Computed values

crystal, space group, functional, remark, K/μ, speed of longitudinal sound waves [km/s], transverse sound velocity [km/s], average sound velocity [km/s], ΘD [K], minimum lattice thermal conductivity κ_min [W/(m·K)], measured
AgInSe2, Pna21, r2SCAN+rVV10, -, 4.28, 3.49, 1.47, 1.66, 164, 0.39, "AgInSe2 (I-42d): mean speed of sound 1.707 km/s (polycrystal); AgInSe2 (chalcopyrite, I-42d): Debye temperature 138 K (single crystal); AgInSe2 (tetragonal chalcopyrite, I-42d): longitudinal speed of sound 3.296 km/s (ceramic, ultrasonic resonance interference), transverse speed of sound 1.515 km/s (ceramic, ultrasonic resonance interference)"
CaZnGaAl2, I4mm, r²SCAN, "metallic, and in good metals electrons carry most of the heat", 1.21, 6.08, 3.81, 4.20, 467, 1.1, -
HfNbGa2, Amm2, r²SCAN, "metallic, and in good metals electrons carry most of the heat", 2.02, 5.02, 2.75, 3.06, 352, 0.87, -
BaLa5Sb6, C2/m, r2SCAN+rVV10, "metallic, and in good metals electrons carry most of the heat", 2.18, 3.72, 1.99, 2.22, 200, 0.39, -
BiGa2OF7, Imm2, r²SCAN, -, 3.73, 4.16, 1.85, 2.09, 257, 0.75, -
SrPt4Ga2Al, R-3m, r²SCAN, "metallic, and in good metals electrons carry most of the heat", 2.65, 3.73, 1.87, 2.10, 237, 0.60, -
KTl(CN)4 (potassium tetracyanothallate(III)), I41/a, r²SCAN, -, 2.60, 2.37, 1.20, 1.34, 146, 0.35, -
Ti2Pd3Cu4, C2/m, r²SCAN, "metallic, and in good metals electrons carry most of the heat", 2.77, 5.29, 2.61, 2.93, 366, 1.0, -
Y6BiO12, R-3, r²SCAN, -, 2.10, 6.53, 3.52, 3.93, 486, 1.3, -
BaBe2(BO3)2, Fddd, r²SCAN, -, 2.38, 6.25, 3.25, 3.63, 488, 1.4, -
C14H13PS, P21, r2SCAN+rVV10, -, 2.06, 3.50, 1.90, 2.12, 291, 0.87, -
Ho2Al3Ge4, Cmce, r²SCAN, "metallic, and in good metals electrons carry most of the heat", 2.00, 4.52, 2.47, 2.76, 308, 0.74, -
HfPdAuIn, F-43m, r²SCAN, "metallic, and in good metals electrons carry most of the heat", 5.59, 3.74, 1.42, 1.61, 182, 0.53, -
La2AsSe, I41/amd, r2SCAN+rVV10, "metallic, and in good metals electrons carry most of the heat", 1.74, 4.58, 2.61, 2.90, 282, 0.58, -
Sc2NbGa3, Cmmm, r²SCAN, "metallic, and in good metals electrons carry most of the heat", 1.97, 5.25, 2.89, 3.22, 369, 0.91, -
Nb2NiSe4S2, C2/m, r2SCAN+rVV10, "metallic, and in good metals electrons carry most of the heat", 2.08, 3.54, 1.92, 2.14, 231, 0.54, -
La3Ir2Si2, Cmcm, r²SCAN, "metallic, and in good metals electrons carry most of the heat", 2.47, 4.06, 2.08, 2.33, 246, 0.58, -
PdAl2Cl8, P21/c, r2SCAN+rVV10, -, 2.27, 2.63, 1.38, 1.55, 154, 0.34, -
AgNTe2, Cmmm, r2SCAN+rVV10, "metallic, and in good metals electrons carry most of the heat", 2.09, 2.02, 1.09, 1.22, 116, 0.24, -
Sc2TiPt3, Immm, r²SCAN, "metallic, and in good metals electrons carry most of the heat", 2.93, 4.46, 2.16, 2.43, 278, 0.72, -
Sc2MgInN, P4/mmm, r²SCAN, "metallic, and in good metals electrons carry most of the heat", 1.24, 6.76, 4.21, 4.64, 535, 1.3, -
CuZr4S8, F-43m, r²SCAN, "metallic, and in good metals electrons carry most of the heat", 2.05, 5.19, 2.82, 3.15, 336, 0.77, -
Ca2ScPt4Ge3, P-4m2, r²SCAN, "metallic, and in good metals electrons carry most of the heat", 4.99, 3.72, 1.48, 1.67, 186, 0.52, -
Co3Mn(PO4)4, Pm, r2SCAN+U, -, 1.21, 5.88, 3.69, 4.06, 541, 1.5, -